| formula | space group | system | measured | method | remark | result |
|---|---|---|---|---|---|---|
| La2Rh2Bi | P4/mbm | - | - | HLE17 | doubtful | electronic density of states near the Fermi level (within about 0.2 eV) 0.746 states/eV per atom |
| TaCl4 (tantalum(IV) chloride) | C2/m | V_Cl^{0} (site 1 of 3), simulation box of 40 atoms | - | r²SCAN+rVV10 | - | net spin magnetic moment per cell 1 Bohr magnetons; max. atomic spin moment m_s 0.189 Bohr magnetons |
| Au2F8Sn | P-1 | nanosheet, 2 ML | - | HSE06+D3(BJ) | - | calculated VBM–CBM gap 3.24 eV |
| demicheleite-(Cl) (bismuth thiochloride) | - | V_Bi^{0}, simulation box of 24 atoms | undoped BiSCl (Pnma): band gap = 1.89 eV (experimental value quoted from Springer Materials) | HSE06@PBE | - | calculated largest gap near E_F 1.115 eV; calculated E_LUMO − E_HOMO 0.636 eV; net spin magnetic moment per cell 1 Bohr magnetons; max. atomic spin moment m_s 0.134 Bohr magnetons |
| AlCa2Sr(110) | P4mm | 8.2-Å-thick slab | - | hybrid DFT (HSE06) | - | electronic density of states near the Fermi level (within about 0.2 eV) 0.751 states/eV per atom |
| BeZn2Te3 | - | (100) film, about 8 Å thick ({110} on the underlying cubic axes) | - | DFT (PBEsol) | - | electron affinity (EA) 3.30 eV |
| CoCuOPd2 | P4/mmm | - | - | PBEsol+SOC | doubtful: the cell and its end members may not have kept one structure | formation energy referenced to the Pm-3m phases of Pd3CuO and Co3CuO -18.70 meV per atom |
| SrCuAs | I41md | Ag substituting for Sr, 1 in 10 | - | DFT (PBEsol) | - | substitution energy E_sub 3.15 eV |
| Au8CuIn2(001) | Immm | 17.7-Å-thick slab | - | DFT (r2SCAN) | - | average distance from each atom to its closest neighbor 2.786 Å; z_max − z_min of the slab's atomic positions 16.14 Å; shortest nearest-neighbor distance 2.717 Å |
| cubic SrRuO3 | Pm-3m | - | SrRuO3 (Pnma): shear modulus = 60.1 GPa (sound velocities), Young's modulus = 161 GPa (sound velocities), Poisson's ratio = 0.343 (polycrystal, 97% dense, ultrasonic pulse-echo) | DFT (PBEsol) | doubtful | VRH shear modulus G 81.03 GPa; isotropic Young's modulus in the Voigt–Reuss–Hill (VRH) scheme 211.6 GPa; C11 315.7 GPa; C12 113.9 GPa; C44 69.95 GPa; VRH Poisson's ratio 0.305 |
| Cl5CrFLa | I4mm | - | - | DFT (PBEsol) | doubtful | m_h* (harmonic average over directions) 3.089 m0 |
| MoNbV2(110) | P4/mmm | 6.5-Å-thick slab | - | hybrid DFT (HSE06) | - | calculated VBM–CBM gap 0.00 eV |
| Au8CdInSb6 | Immm | - | - | WC | - | calculated VBM–CBM gap 0.00 eV |
| MoTa2 | P-3m1 | Nb_Ta (next to 6 Mo and 2 Ta), 1 in every 24 substituted | - | hybrid DFT (HSE06) | - | electronic density of states near the Fermi level (within about 0.4 eV) 0.787 states/eV per atom |
| CZr3 | R-3m | - | - | r²SCAN+D3(BJ)-ATM | - | cell volume per atom 18.7 Å³ per atom |
| In2La2NiPt3(11-20) | P3m1 | 11.4-Å-thick slab | - | hybrid DFT (HSE06) | - | electronic density of states near the Fermi level (within about 0.2 eV) 0.382 states/eV per atom |